Computed values

formula	symmetry	system	theory	result	experiment
Pd3Pt2RuSi3	Pm	-2.25% strain applied along the [100] axis	revTPSS	near-Fermi-level density of states (DOS, window half-width ≈ 0.2 eV) 0.400 states/eV per atom	-
ordered GaTe0.5S0.5	R-3m	-	MS2	near-Fermi-level density of states (DOS, window half-width ≈ 0.2 eV) 0.419 states/eV per atom; Fermi-surface average of vF 8.592 10⁵ m/s	-
SrVS3	P63/mmc	on the lattice of BaVS3	DFT-LDA	near-Fermi-level density of states (DOS, window half-width ≈ 0.2 eV) 0.737 states/eV per atom; spin polarization near the Fermi level 80.10 %; largest atomic spin magnetic moment 0.777 μ_B	-
Ca2TiNbO6	P4/mmm	-	DFT (PBE)	near-Fermi-level density of states (DOS, window half-width ≈ 0.2 eV) 0.201 states/eV per atom	-
ordered Mg0.5Zn0.5	Pm-3m	pressurized to 2.5 GPa	r2SCAN meta-GGA	near-Fermi-level density of states (DOS, window half-width ≈ 0.2 eV) 0.287 states/eV per atom; Fermi-surface average of vF 13.14 10⁵ m/s	-
NbO6Sr2Ti	I4/m	-	DFT (PBE)	near-Fermi-level density of states (DOS, window half-width ≈ 0.2 eV) 0.223 states/eV per atom	-
VReS3Te	P3m1	on the lattice of WReS3Te	vdW-DF2	near-Fermi-level density of states (DOS, window half-width ≈ 0.2 eV) 0.652 states/eV per atom; spin polarization near the Fermi level -29.11 %; largest atomic spin magnetic moment 0.735 μ_B	-
Au	Fm-3m	at 4 GPa	DFT (PBE)	near-Fermi-level density of states (DOS, window half-width ≈ 0.2 eV) 0.285 states/eV per atom; Fermi-surface average of vF 13.42 10⁵ m/s; directionally averaged bare plasma frequency 8.876 eV; orientation-averaged ρλ product 8.491 10⁻¹⁶ Ω m²	Au (Fm-3m) at ambient pressure: plasma energy = 9.01 eV (unscreened Drude value)
SSe2Sn2Te	P3m1	-	rVV10	near-Fermi-level density of states (DOS, window half-width ≈ 0.2 eV) 0.555 states/eV per atom	-
CsCl-type HgLa	-	-	DFT (PBEsol)	near-Fermi-level density of states (DOS, window half-width ≈ 0.2 eV) 1.369 states/eV per atom; Fermi-surface average of vF 3.420 10⁵ m/s; directionally averaged bare plasma frequency 4.868 eV; orientation-averaged ρλ product 10.12 10⁻¹⁶ Ω m²	-
TiWCN	R3m	at 12 GPa	r2SCAN meta-GGA	near-Fermi-level density of states (DOS, window half-width ≈ 0.2 eV) 0.303 states/eV per atom; Fermi-surface average of vF 6.763 10⁵ m/s	-
Ag2AuSn	Pm	-	r2SCAN meta-GGA	near-Fermi-level density of states (DOS, window half-width ≈ 0.2 eV) 0.275 states/eV per atom	-
Ge4IrLa2Pd3	P4mm	-	r2SCAN meta-GGA	near-Fermi-level density of states (DOS, window half-width ≈ 0.2 eV) 0.532 states/eV per atom	-
AlCoNiRu	F-43m	-	r2SCAN meta-GGA	near-Fermi-level density of states (DOS, window half-width ≈ 0.2 eV) 0.682 states/eV per atom; Fermi-surface average of vF 2.575 10⁵ m/s; spin polarization near the Fermi level -42.06 %; largest atomic spin magnetic moment 1.560 μ_B	-
NiSi4TiZr2	Pm	-1% strain applied along the [010] axis	DFT (PBE)	near-Fermi-level density of states (DOS, window half-width ≈ 0.2 eV) 0.507 states/eV per atom; E(ε) − E(0) 0.785 meV per atom; uniaxial stress (tension positive) -1.582 GPa	-
NbO6Pb2Ti	P4/mmm	-	PW91	near-Fermi-level density of states (DOS, window half-width ≈ 0.2 eV) 0.256 states/eV per atom	-
As2IrMg	R3m	pressurized to 6 GPa	DFT-LDA	near-Fermi-level density of states (DOS, window half-width ≈ 0.2 eV) 0.503 states/eV per atom; Fermi-surface average of vF 5.156 10⁵ m/s	-
Cu3Au-type Pt3Sc	-	-	DFT (PBE)	near-Fermi-level density of states (DOS, window half-width ≈ 0.2 eV) 0.712 states/eV per atom; Fermi-surface average of vF 3.781 10⁵ m/s	-
Co2RhTa	P4/mmm	-	DFT (PBEsol)	near-Fermi-level density of states (DOS, window half-width ≈ 0.2 eV) 0.829 states/eV per atom; Fermi-surface average of vF 3.145 10⁵ m/s; Hill shear modulus 154.4 GPa; polycrystalline Young's modulus (Hill) 391.0 GPa; single-crystal elastic constant C11 430.1 GPa; single-crystal elastic constant C12 220.3 GPa	-
β′-AgZn	Pm-3m	-	DFT (PBEsol)	near-Fermi-level density of states (DOS, window half-width ≈ 0.2 eV) 0.243 states/eV per atom; Fermi-surface average of vF 14.66 10⁵ m/s; Hill shear modulus 26.92 GPa; polycrystalline Young's modulus (Hill) 74.88 GPa; single-crystal elastic constant C11 121.1 GPa; single-crystal elastic constant C12 110.6 GPa	C11 = 101.9 GPa (ultrasonic pulse-echo data of Matsuo 1980)
WTiO4	Cmmm	+3% biaxial strain in the (010) plane, other dimensions held	DFT (PBEsol)	near-Fermi-level density of states (DOS, window half-width ≈ 0.2 eV) 0.679 states/eV per atom; E(ε) − E(0) 37.10 meV per atom; average in-plane stress (tensile positive) 17.42 GPa	-
CuHg2Zr	F-43m	(001) biaxial strain, ε = +2%	DFT (PBE)	near-Fermi-level density of states (DOS, window half-width ≈ 0.2 eV) 0.438 states/eV per atom; Fermi-surface average of vF 5.338 10⁵ m/s; E(ε) − E(0) 1.846 meV per atom; average in-plane stress (tensile positive) 0.996 GPa	-
CsSeTeTi	Pmm2	-	DFT (PBE)	near-Fermi-level density of states (DOS, window half-width ≈ 0.2 eV) 0.645 states/eV per atom; Fermi-surface average of vF 1.180 10⁵ m/s; spin polarization near the Fermi level 99.04 %; largest atomic spin magnetic moment 1.262 μ_B	-
NiSiTa	F-43m	-	LAK	near-Fermi-level density of states (DOS, window half-width ≈ 0.2 eV) 0.647 states/eV per atom; Fermi-surface average of vF 4.081 10⁵ m/s	-